Experiment gives FeV2O4 (spinel, Fd-3m) a saturation moment per atom of 0.279 μB.
Q: What does r2SCAN+U give for tetragonal FeV2O4?
A: The maximum magnetic moment on an individual atom is 3.32 μ_B, the magnetization is 0.00 T and the energy of the lowest non-ferromagnetic order relative to the ferromagnetic state is -38 meV per magnetic atom.

Task: estimate the r2SCAN result for Li3CrH2O2 in Cmmm.
Answer: maximum magnetic moment on an individual atom 2.15 μ_B, magnetization 0.00 T and energy of the lowest non-ferromagnetic order relative to the ferromagnetic state -52 meV per magnetic atom

Task: estimate the r2SCAN result for Tl3Cu8S7 in Pmm2 (remark: the magnetic order is undecided).
Answer: maximum magnetic moment on an individual atom 0.08 μ_B, magnetization 0.01 T, magnitude of the spin polarisation of the Fermi-level density of states 6 % and energy of the lowest non-ferromagnetic order relative to the ferromagnetic state 1 meV per magnetic atom

Task: estimate the r2SCAN result for GdMnB4 in Cmmm.
Answer: maximum magnetic moment on an individual atom 6.99 μ_B, magnetization 1.00 T, magnitude of the spin polarisation of the Fermi-level density of states 50 % and energy of the lowest non-ferromagnetic order relative to the ferromagnetic state -52 meV per magnetic atom

Q: What does r2SCAN+U give for UVF6 in Fm-3m?
A: The maximum magnetic moment on an individual atom is 2.22 μ_B, the magnetization is 0.38 T and the energy of the lowest non-ferromagnetic order relative to the ferromagnetic state is 18 meV per magnetic atom.

Q: What does r2SCAN+U give for Co2FeCl7 in P1?
A: The maximum magnetic moment on an individual atom is 4.02 μ_B, the magnetization is 0.00 T and the energy of the lowest non-ferromagnetic order relative to the ferromagnetic state is -2 meV per magnetic atom.

Task: estimate the r2SCAN+U+rVV10 result for Fe3OCl6 in P-1.
Answer: maximum magnetic moment on an individual atom 3.59 μ_B, magnetization 0.00 T and energy of the lowest non-ferromagnetic order relative to the ferromagnetic state -126.3 meV per magnetic atom

Task: estimate the r2SCAN result for MgFe2CrO6 in Pna2_1.
Answer: maximum magnetic moment on an individual atom 3.68 μ_B, magnetization 0.00 T and energy of the lowest non-ferromagnetic order relative to the ferromagnetic state -140 meV per magnetic atom

Task: estimate the r2SCAN result for V3Mn3BeSi2 in P-62m.
Answer: maximum magnetic moment on an individual atom 2.92 μ_B, magnetization 0.00 T and magnitude of the spin polarisation of the Fermi-level density of states 0.0 %

Q: What does r2SCAN+rVV10 give for TlCr(SeO4)2 in P-3?
A: The maximum magnetic moment on an individual atom is 2.40 μ_B, the magnetization is 0.00 T and the energy of the lowest non-ferromagnetic order relative to the ferromagnetic state is -1 meV per magnetic atom.

Q: What does r2SCAN+rVV10 give for LaRhSi in P4/nmm?
A: The maximum magnetic moment on an individual atom is 0.06 μ_B, the magnetization is 0.03 T, the magnitude of the spin polarisation of the Fermi-level density of states is 70 % and the energy of the lowest non-ferromagnetic order relative to the ferromagnetic state is 4.5 meV per magnetic atom.

Task: estimate the r2SCAN+U+rVV10 result for MnThI6 in R-3.
Answer: maximum magnetic moment on an individual atom 4.63 μ_B, magnetization 0.00 T and energy of the lowest non-ferromagnetic order relative to the ferromagnetic state -1 meV per magnetic atom

Task: estimate the r2SCAN result for LuMn4Si2H2 in P42/mnm.
Answer: maximum magnetic moment on an individual atom 2.40 μ_B, magnetization 0.00 T, magnitude of the spin polarisation of the Fermi-level density of states 0.0 % and energy of the lowest non-ferromagnetic order relative to the ferromagnetic state -113 meV per magnetic atom

Task: estimate the r2SCAN+U result for K2Mn(SO4)2·2H2O in P-1.
Answer: maximum magnetic moment on an individual atom 4.29 μ_B, magnetization 0.00 T and energy of the lowest non-ferromagnetic order relative to the ferromagnetic state -2 meV per magnetic atom

Q: What does r2SCAN give for EuTiN2 in R-3m?
A: The maximum magnetic moment on an individual atom is 6.42 μ_B, the magnetization is 0.00 T, the magnitude of the spin polarisation of the Fermi-level density of states is 0.0 % and the energy of the lowest non-ferromagnetic order relative to the ferromagnetic state is -18 meV per magnetic atom.

Task: estimate the r2SCAN result for Ti2ZnGa in P4/mmm.
Answer: maximum magnetic moment on an individual atom 0.87 μ_B, magnetization 0.00 T, magnitude of the spin polarisation of the Fermi-level density of states 0.0 % and energy of the lowest non-ferromagnetic order relative to the ferromagnetic state -19 meV per magnetic atom

Task: estimate the r2SCAN+U result for BeMo2O2(P2O7)2 in P-42_1c.
Answer: maximum magnetic moment on an individual atom 0.41 μ_B, magnetization 0.00 T and energy of the lowest non-ferromagnetic order relative to the ferromagnetic state -2 meV per magnetic atom

Q: What does r2SCAN give for GdAl4 in Imma?
A: The maximum magnetic moment on an individual atom is 7.16 μ_B, the magnetization is 0.00 T, the magnitude of the spin polarisation of the Fermi-level density of states is 0.0 % and the energy of the lowest non-ferromagnetic order relative to the ferromagnetic state is -34 meV per magnetic atom.

Task: estimate the r2SCAN+rVV10 result for PdTiF6 in R-3.
Answer: maximum magnetic moment on an individual atom 1.44 μ_B, magnetization 0.00 T and energy of the lowest non-ferromagnetic order relative to the ferromagnetic state -9 meV per magnetic atom

Q: What does PBE give for iron cyanamide in R-3m?
A: The maximum magnetic moment on an individual atom is 3.20 μ_B, the magnetization is 0.00 T, the magnitude of the spin polarisation of the Fermi-level density of states is 0.0 % and the energy of the lowest non-ferromagnetic order relative to the ferromagnetic state is -150 meV per magnetic atom.

Q: What does r2SCAN give for Zn2GaCr3O8 in R-3m?
A: The maximum magnetic moment on an individual atom is 2.42 μ_B, the magnetization is 0.00 T and the energy of the lowest non-ferromagnetic order relative to the ferromagnetic state is -26 meV per magnetic atom.

Experiment gives YMn2Ge2 (I4/mmm) an ordered moment of 2.23 μB (for Mn, 2 K, neutron powder diffraction).
Task: estimate the r2SCAN+rVV10 result for YMn2Ge2 in I4/mmm.
Answer: maximum magnetic moment on an individual atom 3.48 μ_B, magnetization 0.00 T, magnitude of the spin polarisation of the Fermi-level density of states 0.0 % and energy of the lowest non-ferromagnetic order relative to the ferromagnetic state -51 meV per magnetic atom

Task: estimate the r2SCAN+U result for Mn2TiTcO6 in R-3.
Answer: maximum magnetic moment on an individual atom 4.15 μ_B, magnetization 0.00 T and energy of the lowest non-ferromagnetic order relative to the ferromagnetic state -124 meV per magnetic atom

Task: estimate the r2SCAN+U result for Fe2ThUO6 in Pmc2_1.
Answer: maximum magnetic moment on an individual atom 3.42 μ_B, magnetization 0.19 T and energy of the lowest non-ferromagnetic order relative to the ferromagnetic state -35 meV per magnetic atom

Task: estimate the r2SCAN+U result for Ca2VO4 in I4_1/acd (remark: the magnetic order is undecided).
Answer: maximum magnetic moment on an individual atom 0.76 μ_B, magnetization 0.00 T and energy of the lowest non-ferromagnetic order relative to the ferromagnetic state -0.6 meV per magnetic atom

Task: estimate the r2SCAN+U result for MnNbO4 in Pc.
Answer: maximum magnetic moment on an individual atom 3.32 μ_B, magnetization 0.00 T and energy of the lowest non-ferromagnetic order relative to the ferromagnetic state -6.4 meV per magnetic atom

Task: estimate the r2SCAN result for FeCrSe2 in P-3m1.
Answer: maximum magnetic moment on an individual atom 3.34 μ_B, magnetization 0.00 T, magnitude of the spin polarisation of the Fermi-level density of states 100 % and energy of the lowest non-ferromagnetic order relative to the ferromagnetic state -93 meV per magnetic atom

Q: What does r2SCAN give for K3Ag(PO4)2 in C2/m?
A: The maximum magnetic moment on an individual atom is 0.70 μ_B, the magnetization is 0.00 T and the energy of the lowest non-ferromagnetic order relative to the ferromagnetic state is -15 meV per magnetic atom.

Experimentally, MnCoRhGe (F-43m) has a saturation moment per atom of 1.225 μB (LiMgPdSn-type (Y-type) cubic Heusler, 5 K, vibrating sample magnetometry up to 50 kOe).
Q: What does r2SCAN give for MnCoRhGe in F-43m?
A: The maximum magnetic moment on an individual atom is 3.53 μ_B, the magnetization is 1.15 T and the magnitude of the spin polarisation of the Fermi-level density of states is 73 %.

Q: What does r2SCAN give for BaEu2PtO5 in P4/mbm?
A: The maximum magnetic moment on an individual atom is 6.08 μ_B, the magnetization is 1.06 T, the magnitude of the spin polarisation of the Fermi-level density of states is 100 % and the energy of the lowest non-ferromagnetic order relative to the ferromagnetic state is 11 meV per magnetic atom.

Q: What does r2SCAN give for CsNaFe2S4 in P2_1?
A: The maximum magnetic moment on an individual atom is 3.39 μ_B, the magnetization is 0.00 T and the energy of the lowest non-ferromagnetic order relative to the ferromagnetic state is -544 meV per magnetic atom.

Q: What does r2SCAN+U+rVV10 give for CaLaFeO4 in P4/nmm?
A: The maximum magnetic moment on an individual atom is 3.80 μ_B, the magnetization is 0.00 T and the energy of the lowest non-ferromagnetic order relative to the ferromagnetic state is -241 meV per magnetic atom.